TPSS run on cubic SrRuO3 (Pm-3m) finished: net magnetization = 0.41 Bohr magnetons per atom [experiment: SrRuO3 (orthorhombic perovskite, Pnma): saturation moment per atom = 0.28 μB]
WC run on CuAg2Co3 (P3m1, trigonal) finished: net magnetization = 0.81 Bohr magnetons per atom
LAK run on AlFeY2O6 (Fm-3m, cubic), external pressure of 20 GPa finished: net magnetization = 0.10 Bohr magnetons per atom
PBE run on WNi2CoO6 (R3, rhombohedral) finished: net magnetization = 0.30 Bohr magnetons per atom
LDA run on AuMnS2 (R-3m) finished: net magnetization = 0.00 Bohr magnetons per atom
PBE+U run on HfFeKF7 (Cmcm, orthorhombic) finished: net magnetization = 0.40 Bohr magnetons per atom
HSE06 run on BiVAl2O6 (R3) finished: net magnetization = 0.20 Bohr magnetons per atom
LAK run on FePt (Pm-3m) (remark: not the ground state) finished: net magnetization = 1.84 Bohr magnetons per atom [experiment: FePt (P4/mmm): saturation moment per atom = 1.7 μB (magnetization)]
RPBE run on K2OsBr6 (Fm-3m), +2% uniaxial strain along [001] finished: net magnetization = 0.22 Bohr magnetons per atom
rVV10 run on CoFe2Mn (Cmmm, orthorhombic), +4.5% biaxial strain parallel to (100) finished: net magnetization = 1.80 Bohr magnetons per atom
PW91 run on NiCoSbI (P3m1, trigonal) finished: net magnetization = 0.55 Bohr magnetons per atom
PBE run on AlFeBi2O6 (R3, rhombohedral), under biaxial strain of +1.5% in the (0001) plane, other dimensions fixed finished: net magnetization = 0.50 Bohr magnetons per atom
PBE run on MnAg2GeSe4 (I-42m, tetragonal) (remark: not the ground state) finished: net magnetization = 0.62 Bohr magnetons per atom
PBE run on Co8GeSi7 (Pm, monoclinic) (remark: doubtful) finished: net magnetization = 0.15 Bohr magnetons per atom
revTPSS run on Co2PtNi (Cmmm) finished: net magnetization = 1.15 Bohr magnetons per atom
PBE run on FeLiAs (P4/nmm, tetragonal), ferromagnetic (110) sheets with alternating magnetization finished: net magnetization = 0.00 Bohr magnetons per atom